DFT results

Compound & Symmetry & Case & measured & Theory & Remark & Result \\
\hline
cubic SnSiO$_4$ & #216 & - & - & PBEsol & - & frequency of the lowest Γ-point optical mode (negative values denote imaginary frequencies) -117.5 1/cm; average high-frequency dielectric constant 2.234; direction-averaged n(0) 1.495; Δn (n$_e$ − n$_o$) 0.000 \\
orthorhombic zirconium titanium silicide (ZrTi$_3$Si$_4$) & #25 & - & - & LDA & doubtful: it relaxed to a cell whose proportions differ from the given one's by over 8% & heat of formation -0.62 eV per atom \\
K2RbBiBr6 & Fm-3m, No. 225 & lattice fixed to that of K2RbBiI6 & - & r²SCAN & - & average nearest-neighbor distance 3.314 Å; mean bond length between the Br site and its 2 nearest neighbours 3.241 Å \\
RuMn & Pm-3m & - & - & WC & - & heat of formation 0.11 eV per atom \\
RuRhCo2 & Cmmm & +1.6% biaxial strain in the (001) plane & - & r2SCAN+rVV10 & - & magnetization M 1.57 μB/atom \\
orthorhombic cadmium phosphide (CdP$_2$) & #33 & - & CdP2 (P43212): band gap 2.06 eV (single crystal, 300 K) & HSE06@PBE & - & theoretical bandgap 2.06 eV \\
tetragonal K$_2$Ag$_2$SeTe & #99 & uniaxial strain ε = +0.8% along [001] & - & PBEsol & - & a 4.575 Å; lattice constant c 7.831 Å; crystallographic density D$_x$ 5.069 g cm⁻³; average nearest-neighbor distance 3.001 Å; shortest center-to-vertex distance in the Ag coordination polyhedron 2.799 Å; longest Ag bond length in the first coordination shell 2.852 Å \\
tetragonal hafnium titanium vanadium oxide (HfTi$_2$VO$_8$) & #115 & - & - & vdW-DF2 & - & average DOS within approximately ±0.4 eV of the Fermi level 0.249 states/eV per atom; spin polarization P close to the Fermi level 89.94 %; maximum local spin moment 0.917 Bohr magnetons \\
tetragonal SiO$_2$ & #119 & (100)-plane biaxial strain: +1.5%, cell clamped out of plane & - & non-SCC DFTB (tight binding) & - & total energy per atom referenced to zero strain 4.669 meV atom⁻¹; average of the two in-plane principal stresses (tension taken as positive) 2.463 GPa \\
tetragonal V$_3$C$_2$F & #115 & +2.4% (001) biaxial strain & - & r²SCAN & - & magnetization M 0.51 μB/atom \\
tetragonal PbTiO$_3$ & #99 & uniaxial ε_[110] = +1.5%, ε$_⊥$ = 0 & - & GW (G0W0@PBE) & - & theoretical minimum direct energy gap 4.590 eV \\
trigonal lithium indium telluride (LiInTe$_2$) & #156 & - & - & MACE-MPA-0 (machine-learned potential) & - & second-order elastic constant C$_{44}$ 8.04 GPa; Poisson's ratio ν$_H$ in the Hill approximation 0.300; isotropic aggregate V$_P$ 2.693 km s⁻¹; transverse wave speed c$_T$ in a polycrystalline solid 1.440 km s⁻¹; Debye temperature Θ$_D$ from the average sound velocity 148.2 K \\
trigonal GaAl$_2$AsSb$_2$ & #156 & -1.5% (0001) biaxial strain & - & GW (G0W0@PBE) & - & theoretical minimum direct energy gap 0.770 eV \\
molybdenum tungsten telluride (MoWTe$_4$) & - & free-standing 2D crystal & - & LDA & - & theoretical minimum direct energy gap 1.179 eV \\
Ba$_2$YCu$_4$O$_8$ (Y124) & - & - & - & rev-vdW-DF2 & doubtful: it includes the strain energy of another functional's geometry & heat of formation -1.87 eV per atom \\
rhombohedral Na$_2$MoCl$_3$Br$_3$ & #160 & - & - & PET-OMat-S (machine-learned potential) & - & mean atomic volume 31.1 Å3/atom \\
monoclinic Si$_2$GeO$_6$ & #5 & - & - & HSE06 & - & theoretical bandgap 6.71 eV \\
Li3MoI6 & Fm-3m & at 15 GPa & - & PBEsol & - & a 9.979 Å; crystallographic density D$_x$ 5.870 g cm⁻³; average nearest-neighbor distance 2.669 Å \\
monoclinic SiSn & #15 & -1% (001) biaxial strain & - & r²SCAN & - & theoretical minimum direct energy gap 0.696 eV \\
BaPbO3 & Imma & - & - & PBEsol & - & theoretical minimum direct energy gap 0.288 eV \\
tetragonal Hg$_5$Se$_4$Te & #119 & uniaxial strain ε = -2% along [001] & - & PBEsol & - & frequency of the lowest Γ-point optical mode (negative values denote imaginary frequencies) 15.06 1/cm \\
orthorhombic lanthanum iron copper oxide (La$_4$FeCuO$_8$) & #65 & +1.6% (010) biaxial strain & - & PBEsol & doubtful & average DOS within approximately ±0.4 eV of the Fermi level 0.099 states/eV per atom; spin polarization P close to the Fermi level -18.83 % \\
wurtzite ZnTe & #186 & - & ZnTe (zincblende, F-43m): formation enthalpy -120.5 kJ/mol (298 K) & r²SCAN & - & heat of formation -0.56 eV per atom \\
WSeTe & - & free-standing 2D crystal, uniaxial strain ε$_{yy}$ = -1%, y in-plane and ⊥ shortest lattice vector & - & PBEsol & - & hole effective mass m$_h$* harmonically averaged over directions 0.454 m₀; total energy per atom referenced to zero strain 1.248 meV atom⁻¹; σ$_{2D}$ (uniaxial, tensile positive) -1.133 N/m \\
B4 MgS & - & +0.8% (0001) biaxial strain & - & PBE0@PBE & - & theoretical minimum direct energy gap 5.086 eV \\
W$_2$Se$_3$Te & - & free-standing 2D crystal, strained +1.6% along both in-plane axes & - & LDA & - & hole effective mass m$_h$* harmonically averaged over directions 0.382 m₀ \\
monoclinic In$_4$PAs$_3$ & #8 & - & - & PBE & - & heat of formation -0.24 eV per atom \\
Bi2FeAlO6 & R3 & +2.25% shear strain between [1-100] and [0001] & - & HSE06 & doubtful: the step to a band edge, which was taken from another method's bands, may not hold here & theoretical bandgap 3.20 eV \\
P2TaNbO8 & Pm & - & - & PBEsol & - & mean bond length between the P site and its 7 nearest neighbours 2.379 Å \\
In3P2As & P3m1 & -1.5% biaxial strain in the (0001) plane & - & PBEsol & - & theoretical minimum direct energy gap 0.315 eV \\
tetragonal platinum cobalt boride (PtCoB$_2$) & #119 & lattice fixed to that of FeCoB$_2$ & - & PBE & - & average DOS within approximately ±0.2 eV of the Fermi level 0.265 states/eV per atom \\
orthorhombic rubidium nickel telluride (Rb$_2$NiTe$_2$) & #71 & uniaxial ε_[010] = +2%, ε$_⊥$ = 0 & - & RPBE & - & theoretical minimum direct energy gap 0.656 eV \\